{"formula": "orthorhombic CaAlO(BO3)", "sg": "#37", "xc": "DFT-r2SCAN", "B0 [GPa]": 94}
{"formula": "orthorhombic MnAl2O4", "sg": "#74", "xc": "DFT-r2SCAN", "B0 [GPa]": 208, "experiment": "MnAl2O4 (Fd-3m): bulk modulus = 200 GPa (single crystal, Brillouin scattering)"}
{"formula": "trigonal PrU2O6", "sg": "#164", "xc": "DFT-r2SCAN", "B0 [GPa]": 190}
{"formula": "tetragonal Cd2AsI", "sg": "#122", "xc": "r²SCAN+rVV10", "B0 [GPa]": 35}
{"formula": "orthorhombic In5Se5Br", "sg": "#31", "xc": "DFT-r2SCAN", "B0 [GPa]": 32}
{"formula": "monoclinic AgCd2InS4", "sg": "#8", "xc": "r²SCAN+rVV10", "B0 [GPa]": 59}
{"formula": "monoclinic SnTe5", "sg": "#10", "xc": "r²SCAN+rVV10", "B0 [GPa]": 39}
{"formula": "Zr6IrSb2", "sg": "P-62m", "xc": "DFT-r2SCAN", "B0 [GPa]": 126}
{"formula": "orthorhombic CaBeO2", "sg": "#19", "xc": "DFT-r2SCAN", "B0 [GPa]": 147}
{"formula": "trigonal LiGeSbTe3", "sg": "#156", "xc": "DFT-r2SCAN", "B0 [GPa]": 34}
{"formula": "orthorhombic TmCoO3", "xc": "r²SCAN+rVV10", "B0 [GPa]": 239}
{"formula": "rhombohedral LaNi2Si", "sg": "#166", "xc": "DFT-r2SCAN", "B0 [GPa]": 109}